PBE (216 sites) run on diamond NV⁻ (cap Ge, side Si, ε = (−1, +2, −1.5)%) finished: zero-field splitting D = 2176 MHz, anisotropic hyperfine constant b of ¹³C at C1 = 23.1 MHz
r2SCAN meta-GGA run on Sr3Ca2Ti2O7(O2)2 in C2/m, No. 12 finished: net magnetization = 0.00 Bohr magnetons per atom
r2SCAN meta-GGA run on Nb3NiSi3 in Immm finished: theoretical density = 6.69 g/cm^3, crystal binding energy relative to isolated atoms = 6.12 eV per atom, total DOS at the Fermi energy = 0.186 per eV per atom
HSE06 hybrid DFT run on CuTaO3 in R-3c, No. 167 finished: calculated minimum direct energy gap = 2.16 eV; vs expt.: band gap = 2.23 eV (powder, diffuse reflectance)
r2SCAN meta-GGA run on Zr3Co3SnBi2 in I-4m2, No. 119 finished: theoretical density = 9.30 g/cm^3, energy relative to the most stable decomposition products = 25 meV atom⁻¹, crystal binding energy relative to isolated atoms = 4.75 eV per atom, total DOS at the Fermi energy = 0.61 per eV per atom
r2SCAN meta-GGA run on ScMo6S8 in P-1, No. 2, (100) surface finished: electron work function = 5.25 eV
DFT (PBEsol) run on CsCl-type RuSi in Pm-3m, No. 221 finished: theoretical density = 8.70 g/cm^3, total DOS at the Fermi energy = 0.13 per eV per atom; vs expt.: density = 8.5 g/cm³ (β, B2)
HSE06 hybrid DFT run on Ag3TaS4 in P-43m finished: calculated bandgap = 2.78 eV
r2SCAN meta-GGA run on Ti2CuSb3 in P-4m2, No. 115 finished: average volume per atom = 19.8 A^3/atom; vs expt.: volume = 22.18 Å³/atom (diffraction)
r2SCAN meta-GGA run on CuTaRe2S4 in P-1, No. 2 finished: net magnetization = 0.00 Bohr magnetons per atom
HSE06 hybrid DFT run on cubic CsCaCl3 finished: calculated bandgap = 6.76 eV
the study of doping limits (r²SCAN+rVV10, against HSE06's band edges) run on Sr2Mg2CuP3 in P6_3/mmc, No. 194 finished: p-type doping limit above the VBM = -0.79 eV, n-type doping limit below the conduction band minimum = 0.38 eV
r2SCAN meta-GGA run on Y2Ru2Al in C2/c, No. 15 finished: theoretical density = 6.67 g/cm^3, energy relative to the most stable decomposition products = 6 meV atom⁻¹, crystal binding energy relative to isolated atoms = 5.38 eV per atom, total DOS at the Fermi energy = 0.66 per eV per atom
the Hubbard-I limit (on PBEsol, with multiplets scaled as the lanthanides' are) run on UScSi in P4/nmm finished: valence of the f ion in the Hubbard-I limit = 3, energy to transfer an electron from the valence band to the f shell (Hubbard-I) = 2.7 eV
r²SCAN+rVV10 run on pyrite-type ZnO2, (100) surface finished: IP = 5.38 eV
learned potential, on a structure that it relaxed and DFT didn't run on Ru4SiP in Pmc2_1, No. 26, (100) surface finished: N adsorption energy from a machine-learned potential (structure relaxed with the same potential) = -0.50 eV, O adsorption energy from a machine-learned potential (structure relaxed with the same potential) = 0.05 eV, nitrogen adsorption energy minus oxygen adsorption energy with structures relaxed and evaluated by a machine-learning potential = -0.55 eV